Computed values

trigonal InGa3As3Sb (#156) | PBE0 | calculated smallest direct gap 0.794 eV
rhombohedral perovskite LaAlO3 | hybrid DFT (HSE06) | calculated smallest direct gap 5.401 eV [observed: band gap = 5.6 eV (single crystal, optical measurement)]
tetragonal KNaMg2As2 (#99) | hybrid DFT (HSE06) | calculated smallest direct gap 1.700 eV
CdAsO2Cl (P21/m), on the lattice of CdSbO2Cl | DFT-PBEsol | calculated smallest direct gap 2.432 eV
cubic Ba2ZrSnO6 (#225) | DD-RSH-CAM | calculated smallest direct gap 7.091 eV [observed: BaZr0.5Sn0.5O3 (alloy, Pm-3m): band gap = 4.2 eV (UV-vis diffuse reflectance at room temperature)]
orthorhombic CsNa2H3 (#71) | RS-DDH+SOC | calculated smallest direct gap 5.630 eV
rhombohedral ScAl3N4 (#160), +1.5% biaxial strain in the (0001) plane | AM05 | calculated smallest direct gap 3.179 eV
Pb2HgSn2S5 (R-3m) | hybrid DFT (HSE06) | calculated smallest direct gap 0.635 eV | hole effective mass (harmonic mean over directions) 0.319 m_0
chalcostibite CuSbS2 (Pnma) | hybrid DFT (HSE06) | calculated smallest direct gap 1.604 eV [observed: smallest direct gap = 1.6 eV (300 K, optical absorption)]
rhombohedral CaIn2SnO6 (#146), at 3 GPa | HISS | calculated smallest direct gap 4.687 eV
rhombohedral Mg3N2 (#167), at 4 GPa | hybrid DFT (HSE06) | calculated smallest direct gap 2.535 eV [observed: Mg3N2 (Ia-3) at ambient pressure: band gap = 2.8 eV]
trigonal CsPbAlCl6 (#149) | mBJ | calculated smallest direct gap 5.499 eV
monoclinic InAl3N2P2 (#8) | hybrid DFT (HSE06) (remark: doubtful) | calculated smallest direct gap 0.555 eV
trigonal CsYTe2 (#164) | rSCAN | calculated smallest direct gap 1.879 eV
Ba2CdB2O6 (C2/m), +2% uniaxial strain along [010] | DFT (r2SCAN) | calculated smallest direct gap 3.991 eV
trigonal Sr2GeSe3 (#164), on the lattice of Sr2SnSe3 | MS0 | calculated smallest direct gap 1.875 eV